DFT results

## NbTi4N5 (space group No. 12), sulfur-for-nitrogen substitution (next to 2 Nb and 4 Ti), 1 in 15
PBEsol results
substitutional energy: 2.90 eV

## GaAlCl6 (space group No. 5), nanosheet, 2 layers
PBE0@PBE results
E_vac − E_CBM: 3.22 eV

## zinc-blende GaAs (space group F-43m), (110) surface, 10.0 Å film
r²SCAN results
mean NN distance: 2.438 Å
height difference between the highest and lowest nuclei in the film: 8.478 Å
shortest interatomic distance d_min: 2.419 Å

## rh-In2O3, (0001) facet, 7.4 Å film
r²SCAN results
E_vac − E_CBM: 4.65 eV
experiment: In2O3 (Ia-3): electron affinity 4.5 eV

## TiIrSi2 (space group Pmc21), (010) surface, 9.3 Å film
PET-OMAD-S (machine-learned potential) results
E_surf: 1.62 J/m^2

## Cu2TlTe2 (space group I4/mmm), (100) surface, 7.8 Å film
PBE results
remark: doubtful: it includes the strain energy of another functional's geometry
E_surf: 0.22 J/m^2

## Ga2InSb3 (space group No. 119), (100) facet, 8.9 Å film
PBEsol+D3(BJ) results
ionization energy: 4.44 eV

## CaCu5-type Ni5Y
PBE results
lattice parameter a: 4.888 Å
c: 3.961 Å
experiment: a = 4.883, c = 3.967 Å (diffraction)

## TaS2, nanosheet
r²SCAN results
lattice parameter a: 3.337 Å
mean NN distance: 2.473 Å
thickness excluding van der Waals radii: 3.099 Å
average bond length from Ta to its 6 closest atoms: 2.473 Å

## LiSi2N3 (space group No. 36), (110) facet, 13.8 Å film
PBE0@PBE results
E_vac − E_CBM: 0.96 eV

## HfSSe (space group No. 156), phosphorus-for-selenium substitution (site 1 of 3), 1 in 12
PBE0 results
calculated width of the largest electronic gap close to EF: 0.642 eV
calculated energy gap between occupied and unoccupied states: 0.000 eV

## ferroelectric LiTaO3 (space group R3c), (11-20) surface, 10.3 Å film
PBEsol results
E_vac − E_CBM: 3.42 eV

## TiZrHf2Si8 (space group No. 6)
PBEsol results
density of electronic states g(E) within roughly 0.4 eV on either side of the Fermi level: 0.244 states/eV per atom

## AlNb2C MAX phase (space group No. 194), silicon-for-aluminum substitution, under -0.75% of biaxial strain in the (0001) plane (on the ordered crystal's own axes), 1 in 8
PBE results
density of electronic states g(E) within roughly 0.4 eV on either side of the Fermi level: 0.368 states/eV per atom

## Ge (space group No. 96), (001) facet, 7.2 Å film, hydrogen-capped
PBEsol results
calculated direct band gap: 1.455 eV

## VReS3Te (space group No. 31), nanosheet, 2 layers
PBE+D3(BJ) results
cleavage energy: 0.68 J/m^2

## Cd4MgS4Te (space group No. 119), (100) facet, 4.3 Å film
WC results
calculated band gap: 1.82 eV

## NiZnGa2 (space group P-3m1), (10-10) surface, 13.3 Å film
PBEsol results
N(EF): 0.398 states/eV per atom

## low cristobalite (SiO2)
LDA results
formation energy from the elements: -3.14 eV per atom
experiment: formation enthalpy -3.14 eV/atom (α-cristobalite, 298 K)

## Ti2ZrHfSi3Ge (space group No. 6)
PBE results
density of electronic states g(E) within roughly 0.4 eV on either side of the Fermi level: 0.385 states/eV per atom
ΔH_mix relative to HfTi3Si3Ge (Pm) and HfZr3Si3Ge (Pm): 14.36 meV/atom

## GaTe, nanosheet
HSE06 results
calculated width of the largest electronic gap close to EF: 2.327 eV
calculated energy gap between occupied and unoccupied states: 2.327 eV

## TlF-I (space group P4/nmm), sheet, 2 layers
LDA results
reciprocal of the direction-averaged inverse hole effective mass: 1.150 m₀

## In4AsP3 (space group No. 215), selenium-for-arsenic substitution, 1 in 4
PBEsol results
calculated width of the largest electronic gap close to EF: 0.244 eV
calculated energy gap between occupied and unoccupied states: 0.000 eV

## zincite (ZnO)
PBE0 results
calculated width of the largest electronic gap close to EF: 3.325 eV
calculated energy gap between occupied and unoccupied states: 3.325 eV
experiment: band gap 3.3 eV (adamantine, 300 K)